Simulation summary

r²SCAN+rVV10 gives a (110)-oriented CaPtBi surface (space group #216) a γ_surf of 0.90 J m-2. HSE06 gives Zr3N4 (space group #214) a calculated minimum vertical gap between the valence and conduction bands of 1.17 eV. Experiment gives Zr3N4 (cubic Th3P4 type, I-43d) a band gap of 1.6 eV (direct; spectroscopy combined with theory, soft X-ray spectroscopy). r²SCAN predicts that a B interstitial defect (B_i) in SrPd4Al (space group #123) has a B–host binding energy for a single guest atom of 2.17 eV, a relaxation volume of one B interstitial of 3.9 Å^3 and a change in total cell magnetisation on addition of one boron atom of 0.00 Bohr magnetons. r²SCAN gives a (010)-oriented Ti2Co2GeTe surface (space group #26) a work function φ of 3.76 eV. r²SCAN predicts that Sc2W7 (space group I4/mmm) has a ΔE_f of 0.07 eV per atom. r²SCAN+U predicts that a (110)-oriented CuAs2O4 surface (space group #135) has a γ_surf of 0.16 J m-2. r²SCAN+rVV10 predicts that Sc2O3 (space group #12) has a shear elastic modulus of 62 GPa and an E of 165 GPa. Experimentally, Sc2O3 (Ia-3) has a shear modulus of 90.52 GPa (sonic resonance) and a Young's modulus of 229 GPa (powder, sonic resonance). r²SCAN predicts that ScGaS3 (space group #15) has a bulk modulus of 73 GPa. r²SCAN predicts that a (2-1-12)-oriented Ca6Sc2O9 surface (space group #162) has an ionisation energy of 4.46 eV. r²SCAN gives ordered Sn0.125Si0.875 (space group #215) a ΔE_f of 0.08 eV per atom. r²SCAN+rVV10 gives Th3ZrNi4Sn4 (space group #215) a V/N of 22.2 Å^3/atom. r²SCAN gives Ti4N5 (space group #2) a calculated density of 4.72 g/cc, an energy above the convex hull of competing phases of 38 meV atom⁻¹, a cohesive energy per atom of 6.47 eV per atom and an electronic DOS g(E_F) of 0.24 per eV per atom. r²SCAN predicts that Co3Ni2Pd (space group C2/m) has a net magnetic moment μ of 1.23 Bohr magnetons per atom. HSE06 predicts that orthorhombic perovskite SrHfO3 (space group #62) has a calculated minimum vertical gap between the valence and conduction bands of 5.85 eV. Experimentally, SrHfO3 (Pnma) has a band gap of 6.1 eV (film, spectroscopic ellipsometry). r²SCAN gives the (001) surface of CuV2O6 (space group P21/c) a γ_surf of 0.63 J m-2. HSE06 gives Bi3GeVMoO12 (space group #11) a calculated bandgap energy of 3.81 eV. r²SCAN predicts that a (11-21)-oriented Ag5Al6O12 surface (space group #189) has a γ_surf of 1.18 J m-2. r²SCAN+U predicts that CoMn2AuO6 (space group #12) has a bulk modulus of 104 GPa. r²SCAN+rVV10 predicts that SrLa2O2 (space group #139) has a calculated density of 4.08 g/cc and a cohesive energy per atom of 5.67 eV per atom. r²SCAN+rVV10 gives Rb3NbTeS3 (space group #62) a V/N of 34.4 Å^3/atom. r²SCAN gives a (11-2)-oriented NaSrScMoO6 surface (space group #7) a γ_surf of 1.23 J m-2. r²SCAN+rVV10 gives the (0001) surface of Si3O3(PO4)2 (space group P-3c1) (another cut) (remark: may be polar) a γ_surf of 2.84 J m-2. HSEsol predicts that CdIn32Sn8S31 (space group #1) has a V/N of 26.3 Å^3/atom. r²SCAN predicts that RbZr5ON5 (space group #11) has a calculated density of 6.57 g/cc, a cohesive energy per atom of 6.63 eV per atom and an electronic DOS g(E_F) of 0.096 per eV per atom. RPBE gives a (010)-oriented Nb5SbSe3 surface (space group #8) a H adsorption energy (RPBE) of -0.91 eV. r²SCAN+rVV10 predicts that the (0001) surface of Sb(SeO3)F3 (space group R-3m) (remark: perhaps lowered by a distortion) has a γ_surf of 0.09 J m-2. r²SCAN gives the (011) surface of WPt3 (space group Pmmn) a work function φ of 5.42 eV. r²SCAN+rVV10 predicts that calcite-type AlBO3 has a bulk modulus of 231 GPa. Measurements on it find a bulk modulus of 207.2 GPa (synchrotron powder XRD in a diamond anvil cell at room temperature). RPBE predicts that a (10-10)-oriented NiAs-type IrSb surface (slab: large) has a H adsorption energy (RPBE) of -0.39 eV, an adsorption energy of OOH calculated with the RPBE functional of 3.92 eV and a DFT-RPBE adsorption energy of atomic hydrogen minus that of OOH of -4.31 eV. r²SCAN predicts that Hf4Co2N (space group Fd-3m) has a bulk modulus of 174 GPa. an estimate of Ce³⁺'s light (r²SCAN+U ΔSCF and a learned potential's force constants) gives GdSiPN4 (space group I-4) an estimated ΔE_Stokes(Ce³⁺) of 0.17 eV and an est. emission FWHM per band (Ce³⁺ doublet, 300 K) of 172 meV. rev-vdW-DF2 gives Ga4O5F2 (space group #12) a V/N of 11.3 Å^3/atom.